Calculated properties

[GGA-PBEsol] trigonal Nb₂WRuC₄ [P3m1, No. 156]: N(E) within ~0.2 eV of EF = 0.436 states/eV per atom, G_VRH = 170.5 GPa, polycrystalline Young's modulus (Hill) = 436.0 GPa, C11 = 530.3 GPa, C12 = 223.1 GPa, C13 = 174.2 GPa
[HSE] tetragonal Mg₂PtSi₂ [P4/mbm, No. 127]: average volume per atom = 16.8 A^3/atom
[PBE0-1/3] zinc-blende SnC [F-43m]: computed bandgap energy = 2.66 eV
[r²SCAN] rhombohedral Ti₂RhN [R3̄m, No. 166] (remark: without LO-TO splitting): highest-frequency Γ mode without LO–TO splitting = 579 cm-1
[HSE03] HfZrAg [P4/nmm]: average volume per atom = 21.1 A^3/atom
[LDA] rhombohedral PbGe₃ [R3̄m, No. 166]: bulk modulus B = 56 GPa
[HSE] chalcostibite copper antimony disulfide [Pnma, No. 62], +3% uniaxial strain along [100]: computed min. direct gap = 1.608 eV; vs expt.: unstrained CuSbS2 (orthorhombic chalcostibite, Pnma): smallest direct gap 1.41 eV (powder, UV-VIS-NIR diffuse reflectance)
[PBE0] NaGaAsH [P3m1] (remark: doubtful: the step to a band edge, which was taken from another method's bands, may not hold here): computed bandgap energy = 2.84 eV
[GGA-PBEsol] orthorhombic ZnV₂O₆ (zinc metavanadate) [Amm2, No. 38], at 4 GPa: average volume per atom = 14.1 A^3/atom; vs expt.: ZnV2O6 (C2) at ambient pressure: volume 11.07 Å³/atom (diffraction)
[rVV10] Al2Se5 [C2/m], -3% uniaxial strain along [010]: energy relative to the unstrained structure = 6.190 meV/atom, stress along the uniaxial loading direction (positive for tension) = -2.614 GPa
[GGA-PBEsol] trigonal TiPt₂O₆ [P3̄1m, No. 162]: frequency of the lowest Γ-point optical mode (negative values denote imaginary frequencies) = 155.2 cm-1
[GGA-PBEsol] HfTaCSb [P-6m2] (remark: without LO-TO splitting): highest-frequency Γ mode without LO–TO splitting = 615 cm-1